Computed values

Al1 Ni1 Ru1(001) surface (No. 63), 3.8 Å film by GGA-PBEsol -> electronic DOS in a window of about ±0.2 eV centered on the Fermi energy 1.159 states/eV per atom, spin polarization near the Fermi level 20.99 %, highest spin magnetic moment among all atomic sites 0.746 μB
Rh2Au3Zn4 (P-3m1), (10-10) surface, 3.7 Å film by HSE06 hybrid DFT (remark: doubtful) -> electronic DOS in a window of about ±0.2 eV centered on the Fermi energy 0.282 states/eV per atom
Se4 Sn1 Zr1 (No. 10), two-dimensional crystal, 1 layer by r2SCAN+D3(BJ) -> energy of cleavage 0.32 J m-2
Ge4 Pd5 Pt4 (No. 2) by MS2 -> electronic DOS in a window of about ±0.4 eV centered on the Fermi energy 0.338 states/eV per atom
Sc2TeSe (P-6m2), (11-20) surface, 9.7 Å film by r2SCAN+SOC -> electronic DOS in a window of about ±0.2 eV centered on the Fermi energy 0.709 states/eV per atom
As2 S1 Se2 (No. 166) by r2SCAN+D3(BJ) -> hole effective mass m$_h$* harmonically averaged over directions 0.449 m_0
Hf1 S4 Sn1 (No. 74) by LAK -> heat of formation -1.13 eV atom⁻¹
As1 Pt1 Sb1 (No. 198) by SevenNet-l3i5 (machine-learned potential) -> atomic volume 21.0 Å³ per atom
scandium polonide (ScPo) (No. 194) by r2SCAN meta-GGA -> unit cell dimension a 4.087 Å, unit cell dimension c 7.770 Å, mass per unit volume 7.504 g/cm3, average nearest-neighbor distance 3.056 Å, separation of the closest pair of atoms 3.056 Å; vs measured: a = 4.206, c = 6.92 Å (diffraction)
C1 N3 Nb3 Zr1 (No. 156) by GGA-PBEsol -> heat of formation -1.27 eV atom⁻¹
Pd1 Pt6 Ru1 (No. 123) by r2SCAN meta-GGA -> unit cell dimension a 3.913 Å, unit cell dimension c 7.834 Å
Ga1 In3 N6 Sc2 (No. 156), Hg replacing In (site 1 of 3), 1 in 9 by DFT-LDA (remark: doubtful) -> total spin magnetic moment of the cell 0.376 μB, highest spin magnetic moment among all atomic sites 0.036 μB
Cl6 Ge1 Rb1 V1 (No. 149), neutral Ge self-interstitial, 27-atom cell, from the pure elements by GGA-PBEsol -> E$_f$ 1.81 eV
Pd2 Sb1 Y1 (No. 194), neutral B in an interstitial position, 32-atom cell, from the pure elements by vdW-DF-cx (remark: doubtful: it includes the strain energy of another functional's geometry) -> E$_f$ 1.31 eV
Bi1 P1 Ti2(11-20) surface (No. 194), 9.1 Å film by r2SCAN+SOC (remark: doubtful: it includes the strain energy of another functional's geometry) -> surface energy σ 1.43 J m-2
Al2 Au4 Mg1 Sc1 (No. 166), neutral Mg monovacancy, 32-atom cell by r2SCAN meta-GGA -> electronic DOS in a window of about ±0.4 eV centered on the Fermi energy 0.369 states/eV per atom
CaIrP (P213), (001) surface, 6.1 Å film by HSE12s (remark: doubtful: it includes the strain energy of another functional's geometry) -> surface energy σ 1.46 J m-2
Sc4RhPd2Au (R-3m) by HSE06 hybrid DFT -> electronic DOS in a window of about ±0.2 eV centered on the Fermi energy 0.483 states/eV per atom
TiCuAl5 (R3m), Zn substituting for Al (site 4 of 5), 1 in 20 by DFT-LDA -> electronic DOS in a window of about ±0.4 eV centered on the Fermi energy 0.574 states/eV per atom
Ag1 Hf1 Mg1 Ti1 (No. 35) by PBEsol+DMFT -> largest persistent d-electron local moment in the paramagnet 0.161 μB, highest instantaneous on-site magnetic moment of the d electrons 1.683 μB, mass enhancement factor 1.117
Al1 Co1 Fe4, thin film exposing the (110) face, about 8 Å thick, with In for the outermost Al by HSE06 hybrid DFT -> electronic DOS in a window of about ±0.2 eV centered on the Fermi energy 0.340 states/eV per atom, spin polarization near the Fermi level -32.99 %, highest spin magnetic moment among all atomic sites 3.186 μB
Al3 Ca2 Mg1 Zn4 (No. 115), neutral Zn on the Al site (5-fold site), 30-atom cell by HSE06 hybrid DFT -> electronic DOS in a window of about ±0.4 eV centered on the Fermi energy 0.374 states/eV per atom
Cd3 O7 Zn4 (No. 8), neutral O monovacancy (site 4 of 7), 28-atom cell, from the pure elements by r2SCAN meta-GGA -> E$_f$ 3.15 eV
Ni4 Sn2 Y1 Zn1(11-20) surface (No. 166), 8.4 Å film by GAM (remark: doubtful: it includes the strain energy of another functional's geometry) -> surface energy σ 1.25 J m-2
Ca3Ga4Si2 (C2/m), (110) surface, 7.8 Å film by DFT-LDA -> computed VBM–CBM gap 0.00 eV
CrRh2, (10-10) film, about 12 Å thick by r2SCAN meta-GGA (remark: doubtful) -> computed VBM–CBM gap 0.00 eV
Ag2 Ge1 Hg1 Se1 Te3 (No. 8) by r2SCAN meta-GGA -> unit cell dimension a 8.872 Å, cell length b 8.896 Å, unit cell dimension c 7.595 Å, mass per unit volume 6.431 g/cm3, average nearest-neighbor distance 2.589 Å, cell angle beta (conventional cell) 125.0 degrees
Ni5CuGe2 (Pbam), Bi substituting for Ge, 1 in 8 by HSE06 hybrid DFT -> substitution energy E$_{sub}$ 1.87 eV
cobalt metal (Co), thin film exposing the (0001) face, about 15 Å thick, with Cu for the outermost Co by r2SCAN meta-GGA -> net spin moment 1.66 μB per atom
ordered Ta$_2$Ge$_{0.5}$Si$_{0.5}$ (No. 124) by BEEF-vdW (remark: doubtful: it includes the strain energy of another functional's geometry) -> heat of formation -0.41 eV atom⁻¹
Rh3 Y2 Zr1(10-10) surface (No. 164), 16.3 Å film by PET-OMat-S (machine-learned potential) -> surface energy σ 1.18 J m-2
Zr2Pd9Ge (P4/mmm), Ti substituting for Zr, 1 in 4 by HSE06 hybrid DFT -> electronic DOS in a window of about ±0.4 eV centered on the Fermi energy 0.180 states/eV per atom